DFT results

When CaPd2As2 (I4/mmm) (+3% isotropic strain within the (001) plane) is calculated with PBE (remark: without LO-TO splitting), the highest zone-center phonon is 219 cm-1.
We ran PET-OMAD-S+D3(BJ) (machine-learned potential) on Hg5Se2Te3 (I-4m2) (at the lattice parameters of Cd5Se2Te3) (remark: without LO-TO splitting) and found that its highest zone-center phonon is 166 cm-1.
When AlB5N3As3 (C2) is calculated with PET-OMat-S+D3(BJ) (machine-learned potential) (remark: without LO-TO splitting), the highest zone-center phonon is 1268 cm-1.
When fluorite-type cobalt disilicide (-0.75% isotropic strain within the (111) plane) is calculated with PBEsol (remark: without LO-TO splitting), the highest zone-center phonon is 353 cm-1.
We ran PBEsol on beta-trisilicon tetranitride ((0001) in-plane biaxial strain of +2.4%, no out-of-plane cell relaxation) (remark: without LO-TO splitting) and found that its highest zone-center phonon is 985 cm-1. Measurements on unstrained Si3N4 (P63/m) find a highest zone-centre phonon of 1047 cm⁻¹ (Raman).
We ran GFN1-xTB (tight binding) on Sn2GeSi (Pm) (remark: without LO-TO splitting) and found that its highest zone-center phonon is 471 cm-1.
When SrCaPI (Pmm2) (at 1.5 GPa) is calculated with PBEsol (remark: without LO-TO splitting), the highest zone-center phonon is 318 cm-1.
When SiC (P-6m2) (+1.2% biaxial strain in the (0001) plane) is calculated with rev-vdW-DF2 (remark: without LO-TO splitting), the highest zone-center phonon is 953 cm-1. Experimentally, unstrained SiC (3-layer polytype, F-43m) has a highest zone-centre phonon of 795 cm⁻¹ (Raman).